Computed values

At the WC level, perovskite YTiO3 (remark: doubtful: differences from other cells or methods may come from unequal k-meshes, smearings or other settings) shows a maximum atom-resolved spin moment of 0.801 μB. In the lab, it shows an ordered moment of 0.753 μB (for Ti, 2 K, neutron powder diffraction).
According to LAK, Ti6HfIn (space group Amm2) has a near-Fermi-level density of states (DOS, window half-width ≈ 0.4 eV) of 0.979 states/eV per atom.
At the hybrid DFT (HSE06) level, a neutral titanium vacancy (next to 2 Ge, 3 Si and 10 Ti) in orthorhombic Ti10Ge3Si3 (space group Amm2) (cell size N_atoms = 32) shows a near-Fermi-level density of states (DOS, window half-width ≈ 0.4 eV) of 0.429 states/eV per atom.
At the DFT (PBEsol) level, trigonal Pd6BC (space group P312) shows a bulk elastic modulus of 208 GPa.
At the DFT (r2SCAN) level, a monoclinic CaPdGe(0 1 0) slab (space group P21/c) (11.4 Å thick film) shows a calculated VBM–CBM gap of 0.00 eV.
At the SOGGA level, sulfur incorporated on the tellurium sublattice (site 2 of 7) in trigonal HfPd3Te7Se (space group P3m1) (substituted fraction x = 1/21) shows a near-Fermi-level density of states (DOS, window half-width ≈ 0.4 eV) of 0.444 states/eV per atom.
At the DFT (r2SCAN) level, Ir substituting for Os in CsRb2OsO4 (space group I-4m2) (1 in 4) (remark: doubtful: two programs disagree under PBEsol) shows a near-Fermi-level density of states (DOS, window half-width ≈ 0.4 eV) of 0.316 states/eV per atom, a spin polarisation in the vicinity of the Fermi level of 95.70 %, a net spin magnetic moment per cell of 5 μB and a maximum atom-resolved spin moment of 1.019 μB.
At the DFT (r2SCAN) level, orthorhombic V2FeGa (space group Ama2) shows a ΔHf of -0.14 eV atom⁻¹.
At the hybrid DFT (HSE06) level, a tetragonal Pt2Ni(1 0 0) slab (space group I4/mmm) (8.1 Å thick film) (remark: doubtful: it includes the strain energy of another functional's geometry) shows a surface formation energy of 2.02 J/m^2.
At the DFT (PBEsol) level, monoclinic Mg2PbGe3Sn2Se8 (space group C2/m) shows a ΔHf of -0.54 eV atom⁻¹.
According to DFT (r2SCAN), gold incorporated on the palladium sublattice (site 2 of 2) in monoclinic palladium pyrophosphate (space group C2/c) (substituted fraction x = 1/8) has a net spin magnetic moment per cell of 1 μB and a maximum atom-resolved spin moment of 0.547 μB.
According to HSE12s, tetragonal Sr2Pt4Ga3Sb (space group P-4m2) has a near-Fermi-level density of states (DOS, window half-width ≈ 0.4 eV) of 0.320 states/eV per atom.
According to hybrid DFT (HSE06), a slab cut parallel to the (100) plane of CaPt2Ga2 (~8 Å thick, indexed on the ordered crystal's axes) has a calculated VBM–CBM gap of 0.00 eV.
At the hybrid DFT (HSE06) level, an orthorhombic RuCo4Ni(0 1 0) slab (space group Amm2) (7.5 Å thick film) (remark: doubtful) shows an E_vac − EF of 4.22 eV.
According to DFT (r2SCAN), hexagonal TiNbAlN (space group P-6m2) has a near-Fermi-level density of states (DOS, window half-width ≈ 0.4 eV) of 0.430 states/eV per atom.
According to DFT (r2SCAN), tellurium incorporated on the germanium sublattice in stannite-type Cu2HgGeS4 (substituted fraction x = 1/4) has an energy of substitution of 2.57 eV.
At the HISS level, a monoclinic Sr3Zn2Sn4(0 1 0) slab (space group C2/m) (9.3 Å thick film) (remark: doubtful: it includes the strain energy of another functional's geometry) shows a surface formation energy of 0.67 J/m^2.
According to hybrid DFT (HSE06), rhombohedral Rh4NiSi2 (space group R-3m) has a near-Fermi-level density of states (DOS, window half-width ≈ 0.4 eV) of 0.511 states/eV per atom.
According to HSE06+D3(BJ), neutral interstitial hydrogen in trigonal Pt2S2SeTe (space group P3m1) (cell size N_atoms = 36) has a near-Fermi-level density of states (DOS, window half-width ≈ 0.4 eV) of 0.157 states/eV per atom.
At the DFT (r2SCAN) level, a neutral copper-on-iridium antisite (site 1 of 2) in tetragonal Zr2CrIr2CuAl2 (space group P-4m2) (32-atom host supercell, chemical potentials taken from the elemental phases) shows a defect formation enthalpy ΔHf of 2.10 eV.
At the DFT (PBEsol) level, calcium incorporated on the sodium sublattice (site 1 of 2) in monoclinic Na3Mg2BiO6 (space group C2/m) (substituted fraction x = 1/12) shows a calculated maximum bandgap in the neighbourhood of the Fermi energy of 2.746 eV and a calculated highest occupied to lowest unoccupied eigenvalue gap of 0.000 eV.
According to DFT (r2SCAN), cadmium incorporated on the bismuth sublattice in tetragonal FeBi2 (space group I4/mcm) (substituted fraction x = 1/16) (remark: doubtful: it includes the strain energy of another functional's geometry) has an energy of substitution of -0.42 eV.
According to DFT (LDA), a neutral oxygen vacancy (site 2 of 3) in rhombohedral MgZn6O7 (space group R3) (28-atom host supercell, chemical potentials taken from the elemental phases) (remark: doubtful: it includes the strain energy of another functional's geometry) has a defect formation enthalpy ΔHf of 4.65 eV.
At the hybrid DFT (HSE06) level, tetragonal BaSrMgS2I2 (space group I4mm) shows a density of 4.366 g cm⁻³, an average distance from each atom to its closest neighbor of 2.874 angstrom, a cell length a of 4.957 angstrom, a cell length c of 17.56 angstrom, an average distance between Ba and its 4 nearest neighbours of 3.203 angstrom and an average distance between Sr and its 4 nearest neighbours of 3.070 angstrom.
According to DFT (r2SCAN), trigonal Zr6N6TeS2 (space group P-31m) has a hole effective mass mh* harmonically averaged over directions of 0.461 m_0 and an excess enthalpy over a mechanical mixture of P-3m1 Zr2N2Te and P-3m1 Zr2N2S of 41.97 meV atom⁻¹.
According to DFT (PBEsol), monoclinic In2Al2Se3S (space group Cm) has a volume of 27.6 Å3/atom.
At the r²SCANh level, monoclinic Pb6SeS2Br6 (space group C2/m) (remark: doubtful: it includes the strain energy of another functional's geometry) shows an excess enthalpy over a mechanical mixture of R-3m Pb2SeBr2 and R-3m Pb2SBr2 of 1.556 meV atom⁻¹.
According to hybrid DFT (HSE06), a tetragonal Co2CuAl3(1 0 1) slab (space group P4/mmm) (5.4 Å thick film) has a calculated VBM–CBM gap of 0.00 eV.
According to DFT (PBEsol), neutral interstitial hydrogen in tetragonal vanadium disilicide (space group I4/mmm) (supercell of 27 atoms, under vanadium-rich conditions) has a defect formation enthalpy ΔHf of 0.24 eV.
According to PET-OMat-S (machine-learned potential), triclinic RuCo3NiAg3 (space group P1) has a Voigt–Reuss–Hill shear modulus of 49.25 GPa, a VRH Young's modulus of 132.2 GPa, a highest Γ-point phonon frequency of the simulation cell of 268.0 1/cm, an excess enthalpy over a mechanical mixture of Cm RuCo4Ag3 and Cm RuNi4Ag3 of -1.024 meV atom⁻¹, a VRH Poisson's ratio of 0.342 and a longitudinal wave speed cL in a polycrystal of 4.557 km s⁻¹.
According to DFT (LDA), a rhombohedral GaAlAsSb(11-20) slab (space group R3m) (10.4 Å thick film) (remark: doubtful: it includes the strain energy of another functional's geometry) has a surface formation energy of 0.69 J/m^2.
According to MACE-MPA-0 (machine-learned potential), orthorhombic W5Ta3Mo (space group Imm2) has a ΔHf of -0.10 eV atom⁻¹.